Calculated properties

Within r²SCAN, Ti4TaN5 (P63/mmc) is found to have a bulk modulus of 308 GPa.

Within r²SCAN, the (001) surface of Li2Ba4SrGa2P4H2S2 (Imm2) is found to have a surface energy σ of 0.60 J/m2.

In the lab, CaO2 (I4/mmm) shows a density of 3.23 g/cm³. Within r²SCAN, monoclinic calcium peroxide (CaO$_{2}$) (C2/c) is found to have a crystallographic density D$_{x}$ of 3.24 g/cm³, a signed distance to the hull of all other phases (positive above) of -5 meV/atom and a cohesive energy per atom of 4.74 eV atom⁻¹.

hexagonal Ni$_{3}$Si$_{2}$Zn (P6/mmm) was studied in r²SCAN, where its volume per atom equals 12.9 Å3/atom.

Within r²SCAN, chalcopyrite AlGaP$_{2}$ is found to have a crystallographic density D$_{x}$ of 3.23 g/cm³, a signed distance to the hull of all other phases (positive above) of 3 meV/atom and a cohesive energy per atom of 3.94 eV atom⁻¹.

Within PBE0, CsRbSiO3 (C2/m) is found to have a static relative permittivity of 9.7.

Within Boltzmann equation in r²SCAN, with O's mass set to 4, Al2SiO5 (Pnnm) (temperature: 300, mass of: O, mass: 4.0) is found to have a relative coherence contribution to the lattice thermal conductivity at 300 K (BTE, r2SCAN, one element's mass changed) of 2.69 %, a four-phonon contribution to the total scattering rate of heat-carrying phonons at 300 K with one element's mass modified (BTE, r2SCAN) of 6.0 %, a phonon MFP at 50% κ$_{L}$ accumulation at 300 K from the r2SCAN BTE with the atomic mass of one element modified of 114.0 nm, a r2SCAN phonon thermal conductivity in the a direction at 300 K from Boltzmann transport theory with one element's mass artificially altered of 14.24 W/mK, a κ$_{l}$,b (300 K, BTE, r2SCAN, mass substitution on one element) of 21.57 W/mK and a phonon thermal conductivity in the c direction at 300 K from the BTE with r2SCAN force constants and one element assigned a different mass of 25.54 W/mK.

tetragonal Ga$_{2}$MgP$_{4}$Si(001) surface (I-42m) was studied in r²SCAN, where its surface energy σ equals 1.10 J/m2.

Within isotropic Eliashberg theory in r²SCAN, orthorhombic OZr$_{2}$ (Pnnm) is found to have a superconducting transition temperature from isotropic Eliashberg theory of 0.0 K.

When InS (orthorhombic, Pnnm) is measured, the band gap is 2.11 eV (single crystal, 10 K, optical absorption). Within HSE06+D3, InS (P-3m1) is found to have a calculated band-gap energy of 1.48 eV.

hexagonal Al$_{5}$B$_{16}$Ti$_{2}$V (P6/mmm) was studied in r²SCAN, where its logarithmic average phonon frequency ω$_{log}$ equals 47.0 meV, its clean-limit London penetration depth (r2SCAN) equals 49 nm, its r2SCAN superconducting coherence length in the clean limit equals 3353 nm and its λ⟨ω²⟩ (r2SCAN) equals 1155 meV².

Within r²SCAN, monoclinic Gd$_{2}$O$_{9}$W$_{2}$(011) surface (P2$_{1}$/c) is found to have a surface energy σ of 0.95 J/m2.

Within r²SCAN+rVV10, alpha-lanthanum disulfide (P2$_{1}$/c) is found to have a shear modulus G of 41 GPa and a modulus of elasticity in tension of 105 GPa.

cubic GeSi$_{3}$Sn$_{4}$ (P-43m) (temperature: 300, mass of: Ge, mass: 28.1) was studied in Boltzmann equation in the hybrid HSE06, with Ge's mass set to 28.1, where its relative coherence contribution to the lattice thermal conductivity at 300 K (BTE, HSE06, mass of one element modified) equals 0.41 %, its four-phonon scattering fraction for heat-carrying phonons at 300 K (BTE, HSE06, one element's mass changed) equals 16.3 %, its Λ$_{50}$% of κ$_{L}$ accumulation (300 K, BTE, HSE06, one element's mass changed) equals 863.4 nm, its HSE06 phonon BTE thermal conductivity in the a direction at 300 K with a modified mass for one atomic species equals 72.15 W/mK, its κ$_{L}$ along b at 300 K (BTE, HSE06, one element's mass modified) equals 72.15 W/mK and its κ$_{ph}$ parallel to c at 300 K from the Peierls–Boltzmann equation at the HSE06 level, with one element assigned a different mass equals 72.15 W/mK.

Experiment gives GaSb (F-43m) a density of 5.61 g/cm³ (300 K) and a cohesive energy of 2.96 eV per atom (heats of formation). wurtzite gallium antimonide (P6$_{3}$mc) was studied in r²SCAN+rVV10, where its crystallographic density D$_{x}$ equals 5.59 g/cm³, its signed distance to the hull of all other phases (positive above) equals 12 meV/atom and its cohesive energy per atom equals 3.09 eV atom⁻¹.

triclinic CuFS(012) surface (P-1) was studied in r²SCAN, where its WF equals 5.62 eV.